At the GGA-PBE level, PbGe₃ in P4̄m2 shows a calculated density of 6.197 g/cm³, a mean nearest-neighbour distance of 2.602 Å, an a-axis lattice constant of 4.290 Å, a c lattice constant of 6.189 Å and a mean bond length between the Pb site and its 4 nearest neighbours of 2.741 Å.
According to GGA-PBEsol, Hf₃Al₃C₅ in P6₃/mmc has an E_form of -0.62 eV per atom.
According to GGA-PBEsol, AlB2-type molybdenum diboride has a Debye temperature from elastic constants of 770.3 K. Experiment gives MoB2 (phase not stated) a Debye temperature of 534 K (calorimetric, low-temperature heat capacity).
According to GFN1-xTB (tight binding), ZrSi₅N₈ in I4̄ (remark: without LO-TO splitting) has a highest-frequency Γ mode without LO–TO splitting of 839 1/cm.
At the GGA-PBE level, LuNi₅ in P6/mmm (+1% [11̄00] uniaxial strain) shows a DOS near EF (about ±0.2 eV) of 1.029 states/eV per atom, a near-EF spin polarization of -33.30 %, a largest single-site spin moment (m_max) of 0.373 μ_B, an energy difference ΔE with respect to the unstrained lattice of 0.789 meV atom⁻¹ and a uniaxial stress σ (positive in tension) of 1.843 GPa.
At the rSCAN level, ZnTe in Cmcm (on the lattice of MnTe) (remark: doubtful) shows a DOS near EF (about ±0.4 eV) of 0.185 states/eV per atom.
According to vdW-DF2, SnGe₂SiO₈ in C2/m (remark: doubtful: it includes the strain energy of another functional's geometry) has an E_form of -1.66 eV per atom.
At the GGA-PBEsol level, AgInCuSn in Pm (at p = 1.5 GPa) shows a DOS near EF (about ±0.2 eV) of 0.343 states/eV per atom.
At the PBE+U level, MnAlF₅ in Cmcm shows an a-axis lattice constant of 3.633 Å, a b-axis lattice constant of 10.03 Å and a c lattice constant of 9.694 Å. In experiments on it, a = 3.584, b = 9.854, c = 9.537 Å (diffraction, on the paper's own axes).
According to GGA-PBE, Co2Cu2As in P2 has a largest single-site spin moment (m_max) of 1.050 μ_B.
According to MACE-MPA-0 (machine-learned potential), IrCo₂NiSi₄ in Pm (remark: doubtful: it relaxed to a cell whose proportions differ from the given one's by over 8%) has a bulk modulus B0 of 180 GPa.
At the GGA-PBE level, Sc₂ZrN₂S₂ in P6̄m2 shows an effective mass of electrons of 0.82 m0.